| Formula | Space group | Case | Theory | Calculated band gap Eg [eV] | measured |
|---|---|---|---|---|---|
| orthorhombic GaSc3N4 | Pmmm | +1.6% biaxial strain in the (010) plane | WC | 0.46 | - |
| HfGeO4 | I41/amd | - | GW (G0W0@HSE06) | 7.07 | - |
| Ba2MgH6 | P-3m1 | - | hybrid DFT (HSE06) | 3.89 | - |
| hexagonal K3P | P63/mmc | +2.4% biaxial strain in the (0001) plane | hybrid DFT (HSE06) | 0.76 | - |
| tetragonal Al2ZnNi3 | P4/mmm | - | hybrid DFT (HSE06) | 0.00 | - |
| tetragonal Sr2AgLiAs2 | P-4m2 | - | hybrid DFT (HSE06) | 0.75 | - |
| HfZrPt2S8 | C2/m | - | HSE06+D3(BJ) | 0.86 | - |
| orthorhombic Ca3SiO | Imma | -1% biaxial strain in the (001) plane | DFT-LDA | 0.00 | unstrained Ca3SiO (Imma): band gap 0.87 eV (powder, diffuse reflectance) |
| monoclinic BiSbTe5 | Cm | -2% uniaxial strain along [010] | HSE06+D3(BJ) | 0.90 | - |
| monoclinic In3MgBa2 | Cm | -1.5% biaxial strain in the (001) plane | mBEEF | 0.00 | - |
| tetragonal CdNaPO4 | I-4 | +3% biaxial strain in the (100) plane, other dimensions held | hybrid DFT (HSE06) | 4.72 | - |
| tetragonal PbZrO4 | I41/a | - | HISS | 3.74 | - |